First-principles data

We ran PET-OMat-S (machine-learned potential) on B3N2VZr4 (R-3m) and found that its B_0 is 204 GPa.

We ran PBEsol on CuFPbSe (P4/nmm) and found that its B_0 is 73 GPa.

We ran PET-OMat-S (machine-learned potential) on Al5InPSb5 (P3m1) (fixed InGa5PSb5 cell) and found that its B_0 is 49 GPa.

We ran MACE-MPA-0 (machine-learned potential) on FeCoPtPd (Pmmm) and found that its B_0 is 197 GPa.

When Ca8Pt (Fm-3m) is calculated with PBEsol, the B_0 is 21 GPa.

We ran HSE06 on intermetallic TiRu2Al5 (Pmmm) and found that its B_0 is 166 GPa.

When the potassium copper phosphide K5CuP2 (R-3m) is calculated with PET-OMat-S (machine-learned potential), the B_0 is 19 GPa.

When the copper zirconium phosphide CuZrP2 (P4/nmm) is calculated with HSE06, the B_0 is 141 GPa.

When intermetallic Ti5WCo4 (P4/mmm) is calculated with PBEsol, the B_0 is 195 GPa.

When the thallium indium oxide TlInO2 (Ima2) is calculated with MACE-MPA-0 (machine-learned potential), the B_0 is 37 GPa.

When SnGeO4 (Cmmm) is calculated with rigid-ion Morse (force field), the B_0 is 247 GPa.

As measured, Ca2O4Si (P21/c) has a bulk modulus of 103 GPa (powder). When K2NiF4-type Ca2O4Si is calculated with PBEsol, the B_0 is 167 GPa.

We ran MACE-MPA-0 (machine-learned potential) on intermetallic SrMgAg2Au3 (C2) and found that its B_0 is 69 GPa.

We ran PBEsol+D3(BJ) on Se2Si (P-3m1) and found that its B_0 is 54 GPa.

When the barium silver zinc silicide BaAg2ZnSi (Imm2) is calculated with PET-MAD-S 1.6 (machine-learned potential), the B_0 is 53 GPa.

We ran MACE-MPA-0 (machine-learned potential) on N4NbO2Sc2Ta (Pm) and found that its B_0 is 155 GPa.